Computed values

RbMg4ScAs4 (No. 10), neutral interstitial Sc, 30 atoms/cell by DFT (PBEsol) => calculated max. energy gap near EF 0.300 eV, calculated gap between the highest occupied and lowest unoccupied levels 0.000 eV
W2MoSi6 (No. 21) by HSE06 hybrid DFT => calculated max. energy gap near EF 0.374 eV, calculated gap between the highest occupied and lowest unoccupied levels 0.374 eV
Ge2SiN4 (No. 122), Ge-site Ga, 1 of 8 replaced by DFT-LDA => calculated max. energy gap near EF 2.510 eV, calculated gap between the highest occupied and lowest unoccupied levels 0.000 eV
In2GeSiO7 (Cm) by DFT (PBE) => calculated max. energy gap near EF 2.566 eV, calculated gap between the highest occupied and lowest unoccupied levels 2.566 eV
MgZnO2 (No. 156) by r2SCAN meta-GGA => calculated max. energy gap near EF 2.211 eV, calculated gap between the highest occupied and lowest unoccupied levels 2.211 eV; vs expt.: Mg0.5Zn0.5O (alloy): band gap = 4.5 eV (film)
BiSb3SeTe5 (No. 160) by r2SCAN+D4 => calculated max. energy gap near EF 0.400 eV, calculated gap between the highest occupied and lowest unoccupied levels 0.400 eV
rhombohedral BiFeO3, Bi-site Ge, 1 of 6 replaced by DFT (PBEsol) => calculated max. energy gap near EF 0.323 eV, calculated gap between the highest occupied and lowest unoccupied levels 0.000 eV
ScAlN2 (No. 156) by r2SCANh => calculated max. energy gap near EF 4.358 eV, calculated gap between the highest occupied and lowest unoccupied levels 4.358 eV
GeSi2N4 (No. 9), neutral Si vacancy defect (site 1 of 2), 28 atoms/cell by DFT (PBE) => calculated max. energy gap near EF 2.426 eV, calculated gap between the highest occupied and lowest unoccupied levels 0.000 eV
Cd2SSe (No. 156) by HSE06@PBE => calculated max. energy gap near EF 1.561 eV, calculated gap between the highest occupied and lowest unoccupied levels 1.561 eV
Ta3SbO10 (No. 6), O-site N (site 1 of 10), N doping level: 5% by HSE06@PBE => calculated max. energy gap near EF 2.188 eV, calculated gap between the highest occupied and lowest unoccupied levels 2.188 eV, total spin moment per cell 1 μB, maximum local spin moment 0.326 μB
Al4PAs2Sb (No. 160), Sb-site Si, 1 of 4 replaced by HSE06 hybrid DFT => calculated max. energy gap near EF 0.717 eV, calculated gap between the highest occupied and lowest unoccupied levels 0.000 eV
InAlS3 (No. 148) by mBJ => calculated max. energy gap near EF 2.325 eV, calculated gap between the highest occupied and lowest unoccupied levels 2.325 eV
TlAlF4 (No. 140), Al-site Zn, 1 of 4 replaced by DFT-LDA => calculated max. energy gap near EF 3.749 eV, calculated gap between the highest occupied and lowest unoccupied levels 0.000 eV
B3C6PN2 (P1) by r2SCAN+D4 => calculated max. energy gap near EF 2.024 eV, calculated gap between the highest occupied and lowest unoccupied levels 2.024 eV
InAlSb2 (No. 156), Al-site Ga, -1% (0001) epitaxial strain, dopant fraction 1/9 by DFT (PBEsol) => calculated max. energy gap near EF 0.318 eV, calculated gap between the highest occupied and lowest unoccupied levels 0.318 eV
rock-salt PbTe (Fm-3m), Bi substituting for Te, 1 in 16 by DFT (PBE) => calculated max. energy gap near EF 0.468 eV, calculated gap between the highest occupied and lowest unoccupied levels 0.000 eV; vs expt.: undoped PbTe (Fm-3m): band gap = 0.32 eV (direct)
SrAu2Se4 (No. 88), neutral Au vacancy defect, 28 atoms/cell by DFT-LDA => calculated max. energy gap near EF 0.371 eV, calculated gap between the highest occupied and lowest unoccupied levels 0.000 eV
NaAgCl2 (No. 156) by HSE06 hybrid DFT => calculated max. energy gap near EF 3.544 eV, calculated gap between the highest occupied and lowest unoccupied levels 3.544 eV
LiBO2 (P21/c) by DFT-LDA => calculated max. energy gap near EF 5.530 eV, calculated gap between the highest occupied and lowest unoccupied levels 5.530 eV; vs expt.: optical gap = 7.56 eV (vacuum-UV transmission cutoff)
low cristobalite (SiO2), Si-site B, B doping level: 12.5% by vdW-DF-C09 => calculated max. energy gap near EF 5.570 eV, calculated gap between the highest occupied and lowest unoccupied levels 0.128 eV; vs expt.: undoped SiO2 (phase not stated): band gap = 9.0 eV (indirect)
InYSc2N4 (Pmm2), neutral N vacancy (site 2 of 4), 32-atom cell by DFT-LDA => calculated max. energy gap near EF 0.766 eV, calculated gap between the highest occupied and lowest unoccupied levels 0.000 eV
GeSiO4 (No. 47), Ge-site Fe (site 1 of 2), Fe doping level: 16.7% by RPBE => calculated max. energy gap near EF 0.637 eV, calculated gap between the highest occupied and lowest unoccupied levels 0.637 eV
Cd8S4Se3Te (Pm) by PBE0@PBE => calculated max. energy gap near EF 1.609 eV, calculated gap between the highest occupied and lowest unoccupied levels 1.609 eV
rutile ZnF2 (No. 136), Zn-site Ag, 25% Ag doping, +1.6% biaxial strain in the (001) plane by PW91 => calculated max. energy gap near EF 2.336 eV, calculated gap between the highest occupied and lowest unoccupied levels 0.000 eV; vs expt.: undoped ZnF2 (P42/mnm): band gap = 7.0 eV
B3 BeSe by PBE0 => calculated max. energy gap near EF 4.215 eV, calculated gap between the highest occupied and lowest unoccupied levels 4.215 eV; vs expt.: band gap = 4.0 eV
W3MoO12 (No. 25) by rVV10 => calculated max. energy gap near EF 0.374 eV, calculated gap between the highest occupied and lowest unoccupied levels 0.374 eV
KCrS2 (R-3m) by DFT (PBEsol) => calculated max. energy gap near EF 0.936 eV, calculated gap between the highest occupied and lowest unoccupied levels 0.936 eV
Cs2PtCl6 (No. 225), Cl-site S, 1 of 24 replaced by r2SCAN0 (remark: doubtful) => calculated max. energy gap near EF 3.096 eV; vs expt.: undoped Cs2PtCl6 (Fm-3m): optical gap = 2.16 eV (powder)
Ga2AlN3 (No. 36) by HSE06 hybrid DFT => calculated max. energy gap near EF 3.999 eV, calculated gap between the highest occupied and lowest unoccupied levels 3.999 eV; vs expt.: Ga2AlN3 (alloy, P63mc): band gap = 4.09 eV (film, photoluminescence peak)
BiSbTe3, neutral Te vacancy defect (next to 2 Bi and 1 Sb) in a sheet, 20 atoms/cell by HSE06@PBE => calculated max. energy gap near EF 0.541 eV, calculated gap between the highest occupied and lowest unoccupied levels 0.541 eV
rutile TiO2 (No. 136), neutral interstitial O, 24 atoms/cell by HSE06 hybrid DFT => calculated max. energy gap near EF 3.596 eV, calculated gap between the highest occupied and lowest unoccupied levels 3.596 eV; vs expt.: undoped TiO2 (rutile, P42/mnm): band gap = 3.0 eV (direct)